Computed values

Measurements on NaNCO (R3m) find a formation enthalpy of -405 kJ/mol (298.15 K, critically evaluated thermochemical data). HSE06 hybrid DFT predicts that NaNCO (R3m, No. 160) has an energy of formation of -0.99 eV per atom.
Experiment gives unstrained Ga2O3 (β, C2/m) a smallest direct gap of 4.9 eV (ARPES). B3PW91 predicts that β-Ga2O3 (C2/m) (-1.2% biaxial strain in the (100) plane) has a calculated smallest direct gap of 4.491 eV.
r2SCAN-L gives Pd2AuSbSn (P3m1) a density of states within about 0.2 eV of the Fermi level of 0.403 states/eV per atom.
mTASK predicts that Ba3STe2 (P-3m1) has a mean electron mass of 0.42 electron masses.